DFT results

1. C15H19NO3 (P21): r2SCAN+rVV10 shifted to the HSE06 gap n∞ 1.67, high-frequency dielectric constant ε∞ 2.80, n(589 nm) 1.70, Δn (long-wavelength limit) 0.115, 589 nm birefringence 0.127, Vd 40
2. Ca3V2O8 (calcium orthovanadate) (R-3m): r2SCAN shifted to the HSE06 gap n∞ 1.99, high-frequency dielectric constant ε∞ 3.96, n(589 nm) 2.04, Δn (long-wavelength limit) 0.032, 589 nm birefringence 0.033, Vd 30 [observed: Ca3V2O8 (R3c): refractive index 1.89 (single crystal, about 2% Nd)]
3. PdC10N2H8I2Cl2 (P-1): r2SCAN+rVV10 shifted to the HSE06 gap n∞ 1.93, high-frequency dielectric constant ε∞ 3.71, n(589 nm) 1.98, Δn (long-wavelength limit) 0.370, 589 nm birefringence 0.409, Vd 24
4. NaCeBe2H8 (R-3): r2SCAN shifted to the HSE06 gap n∞ 1.82, high-frequency dielectric constant ε∞ 3.33, n(589 nm) 1.86, Δn (long-wavelength limit) 0.044, 589 nm birefringence 0.055, Vd 31
5. Mn3ClF5 (Cmmm): r2SCAN+U shifted to the HSE06 gap n∞ 1.60, high-frequency dielectric constant ε∞ 2.56, n(589 nm) 1.62, Δn (long-wavelength limit) 0.071, 589 nm birefringence 0.076, Vd 52
6. KTl2USe4 (P2/m): r2SCAN+rVV10 shifted to the HSE06 gap n∞ 2.83, high-frequency dielectric constant ε∞ 8.01, n(589 nm) 3.19, Δn (long-wavelength limit) 0.528, 589 nm birefringence 0.548, direct absorption edge (α = 1 μm⁻¹) 1.23 eV
7. Rb2CrVS4 (C2/c): r2SCAN+rVV10 shifted to the HSE06 gap n∞ 2.31, high-frequency dielectric constant ε∞ 5.34, n(589 nm) 2.45, Δn (long-wavelength limit) 0.564, 589 nm birefringence 1.043, direct absorption edge (α = 1 μm⁻¹) 1.74 eV
8. H (Pa-3): r2SCAN+rVV10 shifted to the HSE06 gap n∞ 1.22, high-frequency dielectric constant ε∞ 1.49, n(589 nm) 1.23, Vd 71, direct absorption edge (α = 1 μm⁻¹) 11.49 eV, calculated excess of the optical onset over the energy gap 0.52 eV [observed: H2 (P63/mmc): refractive index 1.13 (at 514 nm, 4.4 K)]